## monoclinic Ta₂NbSe₂Te₄ [Cm]
optB88-vdW results
E_f: -0.52 eV/atom

## cubic NaLiMn₄S₈ [F4̄3m]
PBEsol results
E_f: -0.70 eV/atom

## orthorhombic GeTi₃O₈ [Pmmm]
MACE-MPA-0 (machine-learned potential) results
E_f: -2.83 eV/atom

## rhombohedral Hf₃Sn₃N₈ [R3]
BLYP results
remark: doubtful: it includes the strain energy of another functional's geometry
E_f: -0.65 eV/atom

## Ti2NbAl9 [C2/m]
r²SCAN results
E_f: -0.45 eV/atom

## InGaSb2 [P3m1]
PBEsol results
remark: doubtful: it includes the strain energy of another functional's geometry
E_f: -0.08 eV/atom

## monoclinic SiCO₄ [P2]
r²SCAN results
remark: doubtful: it includes the strain energy of another functional's geometry
E_f: -1.95 eV/atom

## cubic Au₃Si [Fm3̄m]
TPSS results
E_f: 0.16 eV/atom

## trigonal Hf₂ZrO₆ [P3̄m1]
PBEsol results
E_f: -3.51 eV/atom

## orthorhombic GdCo₄Sn₄Ge₂ [Fmm2]
PBE+U results
E_f: -0.28 eV/atom

## orthorhombic Ir₂NiRuAl₄ [Cmmm]
PBE results
remark: doubtful: it includes the strain energy of another functional's geometry
E_f: -0.80 eV/atom

## Ti4S4SeTe3 [Pm]
PET-MAD-S 1.6 (machine-learned potential) results
remark: doubtful: it includes the strain energy of another functional's geometry
E_f: -1.13 eV/atom

## hexagonal BeAl [P6̄m2]
LDA results
E_f: 0.36 eV/atom

## rhombohedral InGa₃B₄O₁₂ [R32]
PBEsol results
E_f: -2.15 eV/atom

## tetragonal Tl₂CdTiTe₄ [I4̄2m]
PET-MAD-S 1.6 (machine-learned potential) results
E_f: -0.58 eV/atom

## cubic FeCoNi₂ [F4̄3m]
PBEsol results
E_f: 0.04 eV/atom

## CoCuSi2 [Pmc21]
MACE-MPA-0 (machine-learned potential) results
E_f: -0.24 eV/atom

## monoclinic VRu₂O₆ [C2/c]
PBE+U results
E_f: -1.68 eV/atom

## rhombohedral Ti₂RuFeO₆ [R3]
r²SCAN results
remark: doubtful: it includes the strain energy of another functional's geometry
E_f: -2.39 eV/atom

## kesterite CZTSe
PBEsol results
E_f: -0.37 eV/atom
experiment: formation enthalpy = -391.91 kJ/mol (298 K, calorimetry from elements)

## 4H-tin disulfide
PBE results
remark: doubtful: it includes the strain energy of another functional's geometry
E_f: -0.35 eV/atom
experiment: SnS2 (P-3m1): formation enthalpy = -153 kJ/mol

## Ge2SSe3, sheet
PBEsol results
E_f: -0.16 eV/atom

## orthorhombic KScZr₂O₆ [Amm2]
PBEsol results
E_f: -3.12 eV/atom

## trigonal Ge₂Au₂Te₅ [P3̄m1]
r²SCAN+rVV10 results
E_f: -0.02 eV/atom